DFT results

When rhombohedral Al4C3 [R-3m] (biaxial ε∥ = +2%, (10-10) plane) is calculated with DFT (PBEsol), the wavenumber of the lowest-lying optical phonon at the Brillouin zone centre (negative if imaginary) is 165.6 cm^-1, the Tr(κL)/3 at 300 K is 20.10 W m-1 K-1, the phonon thermal conductivity κph in the plane normal to c at 300 K is 20.91 W m-1 K-1, the c-axis κ_lat at 300 K is 18.48 W m-1 K-1 and the average κL at 300 K (isotopically pure) is 20.14 W m-1 K-1.
When L12 NiAu3 is calculated with hybrid DFT (HSE06), the wavenumber of the lowest-lying optical phonon at the Brillouin zone centre (negative if imaginary) is 88.55 cm^-1.
When TaWS3Te [P3m1] (+2% uniaxial deformation along [1-100]) is calculated with rVV10, the wavenumber of the lowest-lying optical phonon at the Brillouin zone centre (negative if imaginary) is 20.74 cm^-1.
When Mo4Rh3Pt [Fmm2] is calculated with SevenNet-l3i5 (machine-learned potential), the wavenumber of the lowest-lying optical phonon at the Brillouin zone centre (negative if imaginary) is 45.44 cm^-1.
When LaAgCdSb2 [P3m1] (at p = 4 GPa) is calculated with hybrid DFT (HSE06), the wavenumber of the lowest-lying optical phonon at the Brillouin zone centre (negative if imaginary) is 50.43 cm^-1.
We ran DFT (PBEsol) on Hg2Zn4S5Se [R3m] (biaxial ε∥ = +1%, (0001) plane) and found that its wavenumber of the lowest-lying optical phonon at the Brillouin zone centre (negative if imaginary) is 21.91 cm^-1.
When Mg2Sc2S2Se3 [P-3m1] (in the unit cell of Mg2Ga2S2Se3) is calculated with r2SCAN+D3(BJ), the wavenumber of the lowest-lying optical phonon at the Brillouin zone centre (negative if imaginary) is -44.96 cm^-1.
We ran hybrid DFT (HSE06) on Ti2TaW3 [Cmmm] and found that its wavenumber of the lowest-lying optical phonon at the Brillouin zone centre (negative if imaginary) is 77.67 cm^-1.
We ran r2SCAN+rVV10 on CaMgK2I6 [Pm] and found that its wavenumber of the lowest-lying optical phonon at the Brillouin zone centre (negative if imaginary) is 27.00 cm^-1.
When VNb2Mn3 [P4/mmm] (on the lattice of TaNb2Mn3) is calculated with DFT (r2SCAN), the wavenumber of the lowest-lying optical phonon at the Brillouin zone centre (negative if imaginary) is 100.1 cm^-1.
When GeSi3C3Sn [Amm2] is calculated with DFT (r2SCAN), the wavenumber of the lowest-lying optical phonon at the Brillouin zone centre (negative if imaginary) is 99.42 cm^-1.
When Zr3VCN [Imm2] (in the unit cell of Ti3VCN) is calculated with DFT (PBEsol), the wavenumber of the lowest-lying optical phonon at the Brillouin zone centre (negative if imaginary) is 179.8 cm^-1.
When Sc2AgSi2 [P4/mbm] is calculated with DFT (PBEsol), the wavenumber of the lowest-lying optical phonon at the Brillouin zone centre (negative if imaginary) is 79.57 cm^-1, the basal-plane resistivity due to electron-phonon scattering at 300 K is 28.88 micro-ohm cm, the c-axis resistivity due to electron-phonon scattering at 300 K is 32.93 micro-ohm cm, the EPC constant λ is 0.342 and the electron mean free path at 300 K is 5.634 nm.
When orthorhombic perovskite LaScO3 ([010] axis strained by +2.4%, remaining dimensions unchanged) is calculated with r2SCAN+D3(BJ)-ATM, the wavenumber of the lowest-lying optical phonon at the Brillouin zone centre (negative if imaginary) is 90.53 cm^-1, the direction-averaged optical dielectric constant is 4.617 and the orientationally averaged refractive index in the long-wavelength limit is 2.149. When LaScO3 (Pnma) is measured, the refractive index is 2.15 (film, ellipsometry at 400 nm).
We ran DFT (PBEsol) on In5N2PAs2 [R3m] (+2.4% biaxial strain parallel to (0001), zero out-of-plane strain) and found that its wavenumber of the lowest-lying optical phonon at the Brillouin zone centre (negative if imaginary) is 33.32 cm^-1.
When Zr2Co2Au [Immm] is calculated with PET-OMat-S (machine-learned potential), the wavenumber of the lowest-lying optical phonon at the Brillouin zone centre (negative if imaginary) is 100.2 cm^-1.
When In3Al2As3Sb2 [R3m] (+3% biaxial strain in the (10-10) plane) is calculated with DFT (r2SCAN), the wavenumber of the lowest-lying optical phonon at the Brillouin zone centre (negative if imaginary) is 30.82 cm^-1.
We ran PET-MAD-S 1.6 (machine-learned potential) on LiAlI4 [I-4] (biaxial ε∥ = -1.5%, (100) plane) and found that its wavenumber of the lowest-lying optical phonon at the Brillouin zone centre (negative if imaginary) is 33.19 cm^-1.
We ran DFT (PBEsol) on FeAu5 [Cmmm] and found that its wavenumber of the lowest-lying optical phonon at the Brillouin zone centre (negative if imaginary) is 59.08 cm^-1.
We ran DFT (PBEsol) on Fr4ClBr3 [Pm-3m] and found that its wavenumber of the lowest-lying optical phonon at the Brillouin zone centre (negative if imaginary) is 19.17 cm^-1, its direction-averaged optical dielectric constant is 2.723, its orientationally averaged refractive index in the long-wavelength limit is 1.650 and its extraordinary minus ordinary refractive index is 0.000.
We ran r2SCAN+D3(BJ) on LiRhS2 [P-3m1] (+1.5% [0001]/[1-100] shear strain) and found that its wavenumber of the lowest-lying optical phonon at the Brillouin zone centre (negative if imaginary) is 185.1 cm^-1, its direction-averaged optical dielectric constant is 12.02 and its orientationally averaged refractive index in the long-wavelength limit is 3.467.
We ran r2SCAN+D3(BJ) on AgGeSeS2 [C2/m] and found that its wavenumber of the lowest-lying optical phonon at the Brillouin zone centre (negative if imaginary) is 30.73 cm^-1.
We ran PET-OMAD-S (machine-learned potential) on Mg4ZnCd3Hg4 [P-43m] (in the unit cell of Mg4ZnCd3In4) and found that its wavenumber of the lowest-lying optical phonon at the Brillouin zone centre (negative if imaginary) is 12.48 cm^-1.
When Ga5As4Sb [I-4m2] is calculated with PET-OMat-S (machine-learned potential), the wavenumber of the lowest-lying optical phonon at the Brillouin zone centre (negative if imaginary) is 50.81 cm^-1, the Tr(κL)/3 at 300 K is 16.64 W m-1 K-1, the phonon thermal conductivity κph in the plane normal to c at 300 K is 19.10 W m-1 K-1 and the average κL at 300 K (isotopically pure) is 16.90 W m-1 K-1.
When CuIrNi2Al4 [Pmm2] is calculated with MACE-MPA-0 (machine-learned potential), the wavenumber of the lowest-lying optical phonon at the Brillouin zone centre (negative if imaginary) is 55.35 cm^-1.
We ran DFT (PBEsol) on Cu6SnWSe4S4 [Imm2] (+2.4% biaxial strain in the (010) plane, other dimensions held) and found that its wavenumber of the lowest-lying optical phonon at the Brillouin zone centre (negative if imaginary) is 51.17 cm^-1.
When Au3In [Pmmn] (-1.5% biaxial strain in the (001) plane) is calculated with DFT (PBEsol), the wavenumber of the lowest-lying optical phonon at the Brillouin zone centre (negative if imaginary) is 38.56 cm^-1.
We ran hybrid DFT (HSE06) on Ba [Cmcm] and found that its wavenumber of the lowest-lying optical phonon at the Brillouin zone centre (negative if imaginary) is 22.94 cm^-1.
When Cu4Sn [I4/m] (+1.6% biaxial strain parallel to (001), zero out-of-plane strain) is calculated with DFT (PBEsol), the wavenumber of the lowest-lying optical phonon at the Brillouin zone centre (negative if imaginary) is 94.53 cm^-1.
When Rb2ThPbSeS3 [Pm] (in the unit cell of K2ThPbSeS3) is calculated with DFT (PBEsol), the wavenumber of the lowest-lying optical phonon at the Brillouin zone centre (negative if imaginary) is 46.89 cm^-1, the direction-averaged optical dielectric constant is 5.976 and the orientationally averaged refractive index in the long-wavelength limit is 2.445.
We ran hybrid DFT (HSE06) on ScSbO4 [I41/a] and found that its wavenumber of the lowest-lying optical phonon at the Brillouin zone centre (negative if imaginary) is -81.68 cm^-1.
We ran DFT (PBEsol) on CoPtNi2 [P4/mmm] and found that its wavenumber of the lowest-lying optical phonon at the Brillouin zone centre (negative if imaginary) is 146.4 cm^-1.